First-principles data

GW (G0W0 from r2SCAN) gives monoclinic MnCl2·2H2O (space group C2/m, monoclinic) a calculated min. direct gap of 6.47 eV, a calculated band gap in the presence of spin-orbit coupling of 6.42 eV, a VBM quasiparticle weight Z of 0.79 and a quasiparticle renormalization factor Z at the CBM of 0.85.

HSE06 hybrid DFT predicts that orthorhombic copper gallium sulfide (space group Pmn2_1, orthorhombic) has a calculated min. direct gap of 0.80 eV, a calculated band gap in the presence of spin-orbit coupling of 0.72 eV and a calculated min. direct gap (incl. SOC) of 0.80 eV. In experiments on CuGaS2 (chalcopyrite, I-42d), the band gap is 2.5 eV. In experiments on CuGaS2 (I-42d), the band gap is 2.53 eV (with an exciton binding energy of 29 meV added, extrapolated to 0 K, by photoluminescence, on a single crystal).

HSE06 hybrid DFT predicts that AgNpO2(SeO3) (space group P21/c) has a calculated min. direct gap of 3.97 eV.

HSE06 hybrid DFT predicts that tetragonal Li3ReH8 (space group I-42m, tetragonal) has a calculated min. direct gap of 3.94 eV, a calculated band gap in the presence of spin-orbit coupling of 3.92 eV and a calculated min. direct gap (incl. SOC) of 3.92 eV.

GW (G0W0 from r2SCAN) predicts that β-Li2TiO3 (space group C2/c) has a calculated min. direct gap of 5.53 eV, a VBM quasiparticle weight Z of 0.75 and a quasiparticle renormalization factor Z at the CBM of 0.75.

HSE06 hybrid DFT gives As2Se2S (space group C2/m) a calculated min. direct gap of 1.28 eV and a calculated band gap in the presence of spin-orbit coupling of 1.09 eV. Experiment gives As2Se2S (amorphous) an optical gap of 1.94 eV.

HSE06 hybrid DFT predicts that orthorhombic NaTiVS3 (space group Cmcm, orthorhombic) has a calculated min. direct gap of 0.33 eV.

HSE06 hybrid DFT gives monoclinic BaGeTe2 (space group C2/c, monoclinic) a calculated min. direct gap of 2.20 eV, a calculated band gap in the presence of spin-orbit coupling of 1.94 eV and a calculated min. direct gap (incl. SOC) of 2.14 eV.